[DFT (PBE)] ScCo4Si (P-6m2), -2.4% biaxial strain in the (0001) plane: strain along the (0001) plane normal = 2.085 %
[PET-OMat-S (machine-learned potential)] Nb2Cr2CN (P4mm, #99): frequency of the lowest Γ-point optical mode (negative values denote imaginary frequencies) = 145.8 cm-1
[r²SCAN+D3(BJ)] demicheleite-(Cl) (BiSCl) (Pnma, #62), biaxially strained by -0.5% in the (001) plane: longest Cl–neighbour distance in the first coordination sphere = 2.910 Å, strain along the (001) plane normal = 0.848 %
[HSE06@PBE] Mg2OsH6 (Fm-3m, #225): theoretical E_g^dir = 4.590 eV
[SevenNet-0 (machine-learned potential)] Ga2ScAlO6 (R3): incompressibility = 195 GPa
[HSE06@PBE] CdSO4 (I-4, #82): theoretical band-gap energy = 5.47 eV
[DFT (PBEsol)] PbO, two-dimensional crystal, uniaxial strain ε_yy = +1.5%, y in-plane and ⊥ shortest lattice vector: theoretical E_g^dir = 2.655 eV
[rSCAN] PdNiGeSi (P4mm, #99) (remark: doubtful: it includes the strain energy of another functional's geometry): formation enthalpy = -0.26 eV/atom
[vdW-DF-cx] LiTi3S6 (P-3m1, #164), biaxially strained by +2% in the (0001) plane: average DOS within approximately ±0.2 eV of the Fermi level = 0.406 states/eV per atom
[MACE-MPA-0 (machine-learned potential)] ScInN2 (P-3m1, #164): formation enthalpy = -0.82 eV/atom
[DFT (PBE)] Y4FeGa12 (Im-3m, #229): magnetic moment per atom = 0.08 μB per atom
[DFT (PBEsol)] Ge2SiN4 (I-42d, #122): length of lattice vector a = 6.758 Å, unit cell dimension c = 6.638 Å, crystallographic density D_x = 5.026 g cm⁻³, mean nearest-neighbor separation = 1.779 Å, minimum first-shell distance around Ge = 1.858 Å, longest Ge–neighbour distance in the first coordination sphere = 1.859 Å
[PBE+U] Eu2SnP2 (Ibam): magnetic moment per atom = 2.83 μB per atom
[PET-OMat-S (machine-learned potential)] CeCo2Ga2 (I4/mmm, #139): formation enthalpy = -0.38 eV/atom
[optB88-vdW] ZrPbS (P4/nmm, #129), at 1 GPa (remark: doubtful): N(E_F) = 0.367 states/eV per atom
[SevenNet-0 (machine-learned potential)] half-Heusler HfNiSi, biaxially strained by -1.5% in the (001) plane: cell volume per atom = 16.1 A^3/atom
[DFT (r2SCAN)] IrRh (P4/mmm) (remark: without LO-TO splitting): ω_max(Γ) = 213 cm-1
[hybrid DFT (HSE06)] WMoS2Se2 (P3m1): theoretical band-gap energy = 1.25 eV [expt.: WMoS2Se2 (alloy, P63/mmc): optical gap 1.74 eV (nanostructure, UV-Vis absorbance)]
[DFT (r2SCAN)] TaWC (P3m1, #156): average DOS within approximately ±0.2 eV of the Fermi level = 0.316 states/eV per atom, mean magnitude of the group velocity on the Fermi surface = 6.983 10⁵ m/s
[DFT (r2SCAN)] PbSiO3 (Pm-3m, #221): Hill shear modulus = 132.7 GPa, Young's modulus (Voigt–Reuss–Hill average) = 333.5 GPa, C11 = 309.3 GPa, C12 = 187.3 GPa, C44 = 221.9 GPa [expt.: PbSiO3 (amorphous): Young's modulus 44.08 GPa]
[DFT (PBEsol)] anatase-type ZrO2, biaxially strained by +1% in the (001) plane (remark: without LO-TO splitting): ω_max(Γ) = 592 cm-1 [expt.: unstrained ZrO2 (monoclinic, P21/c): highest zone-centre phonon 757 cm⁻¹ (highest Raman-active mode, Raman spectroscopy)]
[DFT (PBEsol)] Li2W2O7 (P-1, #2), biaxially strained by +2% in the (001) plane: average electron effective mass = 3.37 m_e
[DFT (r2SCAN)] Ge2InGaTe5 (P3m1, #156) (remark: doubtful: it includes the strain energy of another functional's geometry): formation enthalpy = -0.14 eV/atom
[r²SCAN+D3(BJ)] SbB7P8 (Pmm2, #25): formation enthalpy = 0.25 eV/atom
[HSE03] MgCd2Se3 (P21, #4), [010] axis strained by +1%, remaining dimensions unchanged: theoretical band-gap energy = 1.96 eV
[DFT-LDA] Co5Mo3 (R32), on the lattice of W5Mo3: magnetic moment per atom = 0.29 μB per atom
[SevenNet-l3i5 (machine-learned potential)] AlN (Fm-3m, #225), [111] axis strained by +2%, remaining dimensions unchanged (remark: without LO-TO splitting): ω_max(Γ) = 359 cm-1 [expt.: AlN (F-43m): highest zone-centre phonon 646 cm⁻¹ (film, infrared spectroscopic ellipsometry)]
[PBE0@PBE] BaH2 (Pnma, #62): theoretical E_g^dir = 5.175 eV
[HSE06@PBE] Rb5Cl3Br2 (Immm), +0.5% biaxial strain in the (001) plane: theoretical E_g^dir = 5.680 eV
[DFT (PBE)] In2AlNP2 (P3m1, #156), at 4.5 GPa: average DOS within approximately ±0.2 eV of the Fermi level = 0.087 states/eV per atom
[DFT (r2SCAN)] SnO2 (P42/nmc, #137): cell volume per atom = 11.4 A^3/atom [expt.: SnO2 (P42/mnm): volume 11.91 Å³/atom (diffraction)]
[r²SCAN+D3(BJ)] BiSbSeTe2 (Cm, #8), -2.4% uniaxial strain parallel to [100]: elastic strain energy = 1.558 meV/atom, σ (uniaxial, tension positive) = -0.648 GPa